Computed values

SnBaK2Te4 in I-42m, tetragonal was studied in r²SCAN+rVV10, where its volumetric mass density equals 4.77 g/cm^3, its decomposition energy (negative if stable) equals 2 meV per atom and its E_coh per atom equals 3.35 eV per atom. Experimentally, SnBaK2Te4 (cubic) has a density of 4.745 g/cm³ (single crystal, calculated from X-ray cell).
Within r²SCAN, the (011) face of orthorhombic Y3Ge5 is found to have a specific surface energy of 0.92 J/m^2.
Within r²SCAN with independent particles and r²SCANh's gap, at 589 nm, TiGe2O6 in P42/mnm, tetragonal (gap: own, wavelength: 589, thickness: 500) is found to have an index of refraction at λ = 589 nm (if hν is below the direct bandgap) of 2.193 and a birefringence at 589 nm (if below the direct band gap) of 0.153.
popovite (Cu5O10As2) was studied in r²SCAN+U, where its maximum magnetic moment on an individual atom equals 0.70 μ_B, its volume magnetization μ_0M equals 0.00 T and its energy of the lowest non-ferromagnetic order relative to the ferromagnetic state equals -12 meV per magnetic atom.
Within r²SCAN, Rh4ZnSi2 in C2/m is found to have a bulk modulus of 163 GPa.
The (110) face of α-PbO2-type ZnF2 was studied in r²SCAN, where its ionization potential equals 8.53 eV.
Ir3TmGe7 in R-3c, rhombohedral (wavelength: 920, thickness: 10) was studied in r²SCAN, where its imaginary part of the interband dielectric function averaged over 800–2500 nm equals 15.6.
Er4GaTe3 in Cmmm was studied in r²SCAN+rVV10 (remark: 4f moments left out), where its magnetic moment equals 0.00 μ_B/atom.
Within r²SCAN+rVV10, the (041) face of BiHf in Cmcm, orthorhombic is found to have a specific surface energy of 1.01 J/m^2.
double perovskite TaAlCa2O6 was studied in r²SCAN, where its volumetric mass density equals 5.76 g/cm^3, its decomposition energy (negative if stable) equals -31 meV per atom and its E_coh per atom equals 6.64 eV per atom.
Within Boltzmann equation in r²SCAN, Ag2GeO3 in P212121, orthorhombic is found to have an off-diagonal share of the lattice thermal conductivity at 300 K from r2SCAN Boltzmann transport of 27.75 %, a ratio of largest to smallest principal lattice thermal conductivity at 300 K from the phonon Boltzmann equation at the r²SCAN level of 1.37, a smallest principal value of the lattice thermal conductivity tensor at 300 K from the Boltzmann transport equation with r²SCAN of 1.15 W m⁻¹ K⁻¹, a mean ratio of phonon line width to phonon frequency at 300 K (DFT-BTE, r2SCAN) of 4.16 % and an average κ_L at 300 K (BTE, r2SCAN) of 1.37 W m⁻¹ K⁻¹.
Within HSE06, Mg2ZnS3 in Cc is found to have a lattice thermal conductivity κ_a at 300 K (Boltzmann transport, HSE06 hybrid functional) of 13.46 W m⁻¹ K⁻¹, a HSE06-BTE κ_l ∥ b at 300 K of 11.58 W m⁻¹ K⁻¹, a κ_L along c at 300 K (HSE06, phonon BTE) of 13.71 W m⁻¹ K⁻¹, a phonon mean free path at 50% cumulative lattice thermal conductivity at 300 K (BTE, HSE06) of 110.5 nm, a directionally averaged lattice thermal conductivity κ_L of the isotopically pure crystal at 300 K from the HSE06 phonon BTE of 13.28 W m⁻¹ K⁻¹ and a four-phonon scattering fraction for heat-carrying phonons at 300 K (BTE, HSE06) of 8.0 %.
CaPd2As in Pnma was studied in G0W0 from r²SCAN, where its hot-electron lifetime at 2 eV (G0W0) equals 7.3 fs, its G0W0 electron inelastic mean free path at 2 eV equals 2.01 nm, its G0W0 electron inelastic mean free path at 5 eV equals 0.6 nm, its inelastic lifetime τ of 2 eV holes in the G0W0 approximation equals 6.7 fs and its inelastic scattering length of holes at 2 eV in the G0W0 approximation equals 0.7 nm.
TlCd in P4/nmm, tetragonal was studied in r²SCAN+rVV10, where its signed spin polarisation of the current (majority +, minority −) equals 0.00 %, its rms group velocity of electrons at the Fermi energy equals 11.60 10⁵ m/s, its lowest Drude plasma frequency in any crystal direction equals 6.80 eV, its ρ × λ equals 10.4 10⁻¹⁶ Ω m², its resistivity times electron mean free path along the axis where the product is smallest equals 9.4 10⁻¹⁶ Ω m² and its ρλ figure of merit along the least favorable axis equals 13.0 10⁻¹⁶ Ω m².
Within r²SCAN, C-type AlP3O9 in Cc, monoclinic (remark: without LO-TO splitting) is found to have a highest phonon wavenumber at q = 0 (without LO–TO splitting) of 1358 cm⁻¹.
Within r²SCAN+rVV10, chalcopyrite GaCuTe2 is found to have a bulk modulus of 58 GPa. In experiments on GaCuTe2 (I-42d), the bulk modulus is 44 GPa (chalcopyrite).
SrGe2 in P-3m1, trigonal was studied in phonons alone in r²SCAN, at 300 K, where its r2SCAN electron mean free path at 300 K, including any spin-orbit correction equals 28.5 nm and its phonon-limited electrical resistivity at 300 K (r2SCAN, including any spin-orbit correction) equals 56.20 μΩ·cm.
CuAg2SbSe4 in I-42m, tetragonal was studied in r²SCAN+rVV10, where its formation energy equals -0.13 eV per atom.
Within r²SCAN, with independent particles, inverse Heusler CoFe2Si (gap: HSE06) is found to have a thickness needed to block 193 nm light to OD 3 of 59 nm, an optical constant n of the film at a wavelength of 193 nm of 2.22 and a film k at 193 nm of 1.77.
Within AMSET without the carriers' screening of phonons (r²SCAN's bands fitted to HSE06's, without spin-orbit coupling), Ca3SbN in Pm-3m (temperature: 600, bands: hse06, carriers: holes, doping: 19) is found to have an AMSET thermopower at 600 K for 10¹⁹ cm⁻³ hole doping of 309 μV/K, a (S²σ)_max for hole doping (AMSET, T = 600 K) of 8.8 μW/(cm K²), a peak thermoelectric power factor (PF) for holes along the most favorable axis calculated with AMSET at 600 K of 8.8 μW/(cm K²), an AMSET peak σS² along the most favorable axis divided by σS² along the least favorable axis at equal p-type doping and 600 K of 1.0 and a dimensionless figure of merit at 600 K, optimized over hole concentration, for an assumed phonon thermal conductivity of 0.39.
The (101) surface of Cu2BeSnTe4 in I-4 was studied in r²SCAN, where its specific surface energy equals 0.41 J/m^2.
The (010) face of CrB-type NiZr (spin-restricted) was studied in r²SCAN, where its specific surface energy equals 1.65 J/m^2.
BiRuTe in P21/c was studied in derived from perturbation theory for the dielectric response (r²SCAN), where its refractive index for light polarised along the slowest principal axis equals 5.22 and its average Born effective charge of Bi equals 3.56 e.
Within r²SCAN, Zn2Pd in Cmm2, orthorhombic is found to have a width of the hyperbolic energy window of 0.00 eV, a chroma C* of 16, a L* of 85, an a* of 3, a CIE 1976 colour parameter b* of 16 and a smallest principal value of ħω_p of 2.84 eV.
Zr2HfN4 in Cmcm, orthorhombic was studied in HSE06, where its HSE06 maximum zone-center phonon frequency without the non-analytical term correction equals 720 cm⁻¹.
Cu8Pd in I4/mmm, tetragonal was studied in r²SCAN, where its atomic volume equals 11.9 Å^3/atom.
Within Boltzmann equation in r²SCAN, AlGaO2 in R-3m, rhombohedral is found to have an off-diagonal share of the lattice thermal conductivity at 300 K from r2SCAN Boltzmann transport of 0.40 % and a mean ratio of phonon line width to phonon frequency at 300 K (DFT-BTE, r2SCAN) of 1.09 %.
Within r²SCAN, the (001) face of Ga2AgAsSe2 in I-4m2, tetragonal is found to have a specific surface energy of 0.33 J/m^2.
Within r²SCAN+D4, for the best-conducting or the mean polarisation, Nb3Se4 in P63/m, hexagonal (remark: above a zero of ε1 at 0.75 eV that is too damped to count) is found to have a lowest plasmon energy (best-conducting or mean polarization) of 20.70 eV.
Ga4HgSb4Te in R3m, rhombohedral (temperature: 300) was studied in Boltzmann equation in PET-MAD, on a structure that the potential relaxed and DFT didn't, where its ratio of coherences' conductivity κ_C to total lattice thermal conductivity at 300 K (Boltzmann equation, machine-learned force field) equals 2.26 %, its four-phonon scattering rate normalized to the total rate for heat-carrying phonons at 300 K (BTE with MLP force constants) equals 20.0 %, its MLIP-BTE mean free path Λ_50 at 50% thermal conductivity accumulation at 300 K equals 35.5 nm, its MLIP lattice thermal conductivity in the a direction at 300 K from the phonon BTE equals 5.14 W m⁻¹ K⁻¹, its phononic thermal conductivity κ_ph parallel to the crystallographic b axis at 300 K from the BTE with a machine learning potential (MLP) equals 5.14 W m⁻¹ K⁻¹ and its κ_L,c(300 K) from MLIP + phonon BTE equals 2.36 W m⁻¹ K⁻¹.
Within r²SCAN, Ir4RbSb12 in Im-3, cubic is found to have a formation energy of -0.41 eV per atom.
Within HSE06, SnCdLi2S4 in Pmn21, orthorhombic is found to have a calculated direct gap E_g^dir of 3.07 eV. When SnCdLi2S4 (Pmn21) is measured, the band gap is 3.26 eV (powder, diffuse reflectance).